KCrP2S7 (C2): calculated and measured properties

### Volume
| source | value | notes |
|---|---|---|
| GGA-PBE | 25.15 Å³/atom | calculated |
| PET-OMat-S (machine-learned potential) | 25.08 Å³/atom | calculated |
| r²SCAN | 24.04 Å³/atom | calculated |
| experiment | 23.16 Å³/atom | diffraction |